tetragonal Pb3AgRb (I4mm, no. 107); r²SCAN; volume 32.9 Å³/atom
hexagonal Al6Th2Lu (P6/mmm, no. 191); GGA-PBE; volume 22.7 Å³/atom
TlSb (Pm-3m); r2SCAN+rVV10; volume 28.3 Å³/atom; vs measured: volume = 28.76 Å³/atom (diffraction)
hexagonal Sn2HgCa3Ba3 (P-62m, no. 189); GGA-PBE; volume 38.5 Å³/atom
hexagonal gallium telluride (P63/mmc, no. 194); r2SCAN+D4; volume 30.7 Å³/atom; vs measured: GaTe (C2/m): volume = 29.94 Å³/atom (diffraction)
trigonal GaRaGeH (P3m1, no. 156); r²SCAN; volume 22.7 Å³/atom
orthorhombic cesium metaarsenite (Ama2, no. 40); r²SCAN; volume 26.4 Å³/atom
monoclinic Tl2Ge2Se5 (C2/c, no. 15); r2SCAN+rVV10; volume 28.9 Å³/atom; vs measured: volume = 29.15 Å³/atom (diffraction)